When tetragonal TeMoO6 (#99) is calculated with SevenNet-l3i5 (machine-learned potential), the elastic stiffness c44 is 59.31 GPa, the ν (Hill average) is 0.218, the isotropic aggregate VP is 7.736 km s⁻¹, the transverse sound velocity vt of the polycrystalline aggregate is 4.643 km s⁻¹ and the Debye temperature ΘD from the average sound velocity is 630.1 K. When trigonal BaK2S2 (#164) is calculated with WC, the calculated band gap is 2.85 eV. We ran MACE-MPA-0 (machine-learned potential) on tetragonal Ba2NbSnO6 (#123) (remark: without LO-TO splitting) and found that its highest optical phonon frequency at Γ is 497 1/cm. We ran revPBE on cubic PbTiO3 (#221) and found that its atomic volume is 12.7 Å^3/atom. When PbTiO3 (P4mm) is measured, the volume is 12.67 Å³/atom (158 K, diffraction).